Formula  Symmetry  Case  Theory  Remark  Calculated band gap [eV]  lab value
monoclinic InGa$_5$PAs$_5$  Cm  (010)-plane biaxial strain: +3%  GGA-PBE  -  0.00  -
tetragonal GeHf$_3$O$_8$  P-4m2  -  revPBE  -  4.72  -
TaWMoS$_6$  -  freestanding sheet, biaxially strained in plane by +1.2%  rev-vdW-DF2  -  0.00  -
trigonal ordered AlSe$_{0.75}$S$_{0.25}$  P3m1  -  HSE06  -  1.95  -
hexagonal In$_2$ScAlO$_6$  P-6m2  -  HSE06  -  3.90  -
antiperovskite Ti$_3$AlN  -  at p = 6 GPa  GGA-PBE  -  0.00  -
orthorhombic LiNbO$_3$  Pnma  -  HSE06@PBE  -  4.15  LiNbO3 (R3c): optical gap = 3.85 eV (single crystal, congruent composition, absorption edge at 322 nm)
rhombohedral BiSbSeTe$_2$  R3m  -2.4% strain applied along the [0001] axis  HSE06@PBE  doubtful: the step to a band edge, which was taken from another method's bands, may not hold here  0.00  -
ilmenite NaBiO3  R-3  -  GGA-PBE  doubtful  1.11  optical gap = 2.6 eV (at an unstated temperature)
monoclinic Bi$_3$Sb  Pm  +0.75% strain applied along the [001] axis  TASK  -  0.00  -
hexagonal MoSn$_2$  P6$_2$22  -  GGA-PBE  -  0.21  -
C15 CaIr$_2$  -  -  GGA-PBE  -  0.00  band gap = 0 eV (C15, a metal, no gap)
Be  P63/mmc  at 4 GPa  RPBE  -  0.00  Be (P63/mmc) at ambient pressure: band gap = 0 eV (a metal, no gap)
Sn2ZrTiO6  P4/mmm  -  HSE06  -  2.49  -
orthorhombic ordered Ge$_{0.5}$Si$_{0.5}$O$_2$  Cmmm  +3% biaxial strain parallel to (001), zero out-of-plane strain  GGA-PBE  -  2.48  -
ZrCo6Ge6  P6/mmm  +0.8% biaxial strain in the (11-20) plane  r²SCAN  -  0.00  -
Al2SnO5  Cmcm  +1.6% biaxial strain in the (001) plane  AM05  -  3.18  -
hexagonal ordered Zr$_{0.5}$Ti$_{0.5}$N  P-6m2  -  r²SCAN+rVV10  -  0.00  -
MoTe$_2$  -  freestanding sheet, biaxially strained in plane by -1.5%  GGA-PBE  -  0.00  -
trigonal AgPd$_2$AuSn$_2$  P3m1  -  MS2  -  0.00  -
tetragonal Ca$_2$MnCoO$_6$  P4/mmm  -  LDA  -  0.00  -
trigonal ordered Sn$_{0.5}$Ge$_{0.5}$Te$_2$  P-3m1  -  r²SCAN  -  0.00  -
monoclinic ordered Ga$_{0.75}$Al$_{0.25}$N  Pm  -  HSE06@PBE  -  3.47  Ga0.75Al0.25N (alloy): optical gap = 4.2 eV (film, nanostructure, 10 K, approximate absorption edge, waveguide layer in GaN quantum dot heterostructure, photoluminescence excitation)
tetragonal Sc$_2$ReO$_5$  P4/n  using the Y$_2$ReO$_5$ cell parameters  HSE06  -  2.02  -